First-principles data

According to DFT-HSE06, Ga$_2$IrZr (Cmcm, no. 63) (remark: doubtful: it includes the strain energy of another functional's geometry) has a ΔE$_f$ of -0.83 eV per atom. At the DFT-PBEsol level, Zn$_3$CdS$_3$Te (Cm, no. 8) shows a ΔE$_f$ of -0.59 eV per atom. At the DFT-HSE06 level, Al$_3$Ga$_2$N$_4$P (I$\bar{4}$m2, no. 119) (remark: doubtful: it includes the strain energy of another functional's geometry) shows a ΔE$_f$ of -0.96 eV per atom. At the DFT-r2SCAN level, Cs2RhF4Cl2 (I4/mmm) shows a ΔE$_f$ of -2.14 eV per atom. At the DFT-HSE06 level, Cs2SO3 (P-3m1) shows a ΔE$_f$ of -1.78 eV per atom. As measured, Cs2SO3 (phase not stated) has a formation enthalpy of -1134.7 kJ/mol (single crystal, 298 K). At the mBEEF level, AlGa$_3$Sc$_2$N$_6$ (C2/m, no. 12) (remark: doubtful: it includes the strain energy of another functional's geometry) shows a ΔE$_f$ of -0.94 eV per atom. At the rev-vdW-DF2 level, W$_3$V$_3$N$_4$ (P4mm, no. 99) (remark: doubtful: it includes the strain energy of another functional's geometry) shows a ΔE$_f$ of -0.81 eV per atom. According to MACE-MPA-0 (machine-learned potential), uranium(IV) silicate (I4$_1$/a, no. 88) has a ΔE$_f$ of -3.09 eV per atom. In the lab, USiO4 (I41/amd) shows a formation enthalpy of -1970 kJ/mol (powder, 298 K, oxide melt solution calorimetry).